DFT results

Compound; Symmetry; Case; experiment; Functional; Remark; Atomic volume [Å^3/atom]
As5Sb; Cm; -; -; PET-OMAD-S (machine-learned potential); -; 22.3
Pd5Ta; C2/m; -; -; HSE06; -; 15.1
AlSnTi6; P-3m1; 2/2 SL; -; r2SCAN; -; 17.2
Ga3IrRh2; P4/mmm; -; -; PBEsol; -; 13.5
LiRuNiGa; F-43m; -; -; PBEsol; -; 11.9
ordered Hg0.5Zn0.5S; Cm; -; -; r2SCAN; -; 22.6
Al2Ga2N3P; R3m; -; -; r2SCAN; -; 12.8
Mo2V; P-3m1; -; -; HSE06; -; 14.6
AlFe3Si2; P4/mmm; -; -; PET-OMat-S (machine-learned potential); -; 10.9
BaNiS3; P63/mmc; -; -; PET-OMat-S (machine-learned potential); -; 22.0
ordered Ta0.5Nb0.5VCr; Imm2; 1/1 SL; -; PBEsol; -; 14.1
Hg2InLiS2Se2; P-4; 2/2 SL; -; r2SCAN; -; 26.0
CdHgMg4S2SeTe3; Cm; 2/2 SL; -; HSE06; -; 29.2
ordered InSb0.5As0.5; Cm; -; -; PBEsol; -; 31.4
inverse Heusler CoGeMn2; F-43m; -; -; MACE-MPA-0 (machine-learned potential); -; 11.9
IrGe; Pnma; -; volume = 15.37 Å³/atom (diffraction); HSE06; -; 15.3
CrMnAsP; Pm; 1 + 1 superlattice; -; SevenNet-0 (machine-learned potential); -; 13.3
ordered ZnSe0.5S0.5; P4/nmm; 4/4 SL; -; HSE06; -; 17.7
wurtzite cadmium telluride; P6_3mc; -; CdTe (F-43m): volume = 34.01 Å³/atom (diffraction); Stillinger-Weber (force field); -; 34.0
TaCuNiPd; Pmm2; 2 + 2 superlattice; -; EAM (force field); -; 13.6
CoMn2Pd; R-3m; -; -; BEEF-vdW; -; 14.1
CuFe3Ir4; P4/mmm; -; -; MACE-MPA-0 (machine-learned potential); not the ground state; 13.4
CsNaZn2AsP; P4mm; 1 + 1 superlattice; -; PBEsol; -; 24.5
FeRhTi2; Fm-3m; -; -; MACE-MPA-0 (machine-learned potential); -; 14.1